DFT results

At the rSCAN level, MgZrRhIn (F-43m) shows a volume of 18.6 Å³ per atom. According to r²SCAN+D3(BJ), PtSnS2TeSe (C2/m) has a volume of 24.1 Å³ per atom. According to TPSSh, Li3SbSe2S2 (Fmm2) has a volume of 23.4 Å³ per atom. At the r²SCAN-L level, InAgSb (Ima2) shows a volume of 24.2 Å³ per atom. At the Stillinger-Weber (force field) level, Zn4SSe2Te (Pmm2) shows a volume of 23.6 Å³ per atom. According to r²SCAN+SOC, K2PdCl3Br (Amm2) has a volume of 30.3 Å³ per atom. At the LDA level, AlBAs2 (R3m) (at 15 gigapascals) shows a volume of 15.5 Å³ per atom. At the r²SCAN-L level, CdMg2N2 (I4/mmm) shows a volume of 12.8 Å³ per atom. According to SevenNet-0+D3(BJ) (machine-learned potential), zinc telluride (P6_422) ((11-20) biaxial strain, ε = +1.2%) has a volume of 25.6 Å³ per atom. Measurements on unstrained ZnTe (F-43m) find a volume of 28.22 Å³/atom (diffraction). According to PBEsol, GaIn3P3As (Amm2) has a volume of 24.7 Å³ per atom. At the r²SCAN+D3(BJ)-ATM level, Rb6OTe2 (Fm-3m) shows a volume of 36.8 Å³ per atom. At the HSE06 level, Cd2Mg2Ca (I4/mmm) shows a volume of 26.3 Å³ per atom.